LaGdFeSi2 [C2/m] | GGA-PBE | calculated density: 6.62 g/cc | crystal binding energy relative to isolated atoms: 5.00 eV/atom | DOS at E_F: 0.53 per eV per atom
monoclinic AuAg2CsTe2 [C2/c] | r²SCAN | calculated density: 6.78 g/cc | formation energy ΔE_cp relative to the most competing phases: 23 meV atom⁻¹ | crystal binding energy relative to isolated atoms: 2.86 eV/atom
rhombohedral AgSbSe2 (silver antimony diselenide) [R-3m] | HSE | calculated energy band gap: 0.22 eV [measured: AgSbSe2 (Fm-3m): band gap = 0.58 eV (298 K)]
cubic Cs2B6H6 [Fm-3m] | r²SCAN | V/N: 15.7 Å³/atom [measured: volume = 15.62 Å³/atom (diffraction)]
tetragonal IrRuEuAs2 [I-4m2] | r²SCAN | V/N: 19.4 Å³/atom
RbNbF6 [R-3] | r2SCAN0 | calculated energy band gap: 9.03 eV
cubic GaZnNd2 [Fm-3m] | r²SCAN (remark: 4f moments left out) | net spin moment: 0.00 Bohr magnetons per atom
Cd2MnI6 [P-31m] | r2SCAN with spin-orbit coupling in second variation | μ_orb of the most magnetic atom (r2SCAN): 0.018 μB
AlAsO3 [P-31c] | r2SCAN+D4 | net spin moment: 0.00 Bohr magnetons per atom
monoclinic Li2SiS3 [Cc] | r2SCAN+rVV10 | ΔH_f: -1.21 eV/atom
rhombohedral Na3Sb2Te3 [R3], no spin | r2SCAN+rVV10 | calculated density: 4.23 g/cc | crystal binding energy relative to isolated atoms: 2.61 eV/atom
Co3O4 [Fd-3m] | r2SCAN+U | ΔH_f: -1.31 eV/atom [measured: formation enthalpy = -854 kJ/mol (298 K)]
SrMo2O7 [C2/c] | r²SCAN | ΔH_f: -2.42 eV/atom
rhombohedral CoCO3 (cobaltous carbonate) [R-3c] | PBEsol+U+V (U and V by linear response) | PBEsol+U+V max. site moment: 2.65 μB
MgAuGa2 [P63/mmc] | r²SCAN | V/N: 18.3 Å³/atom
Li3CuMn2S4 [P-42m] | GGA-PBE | V/N: 18.2 Å³/atom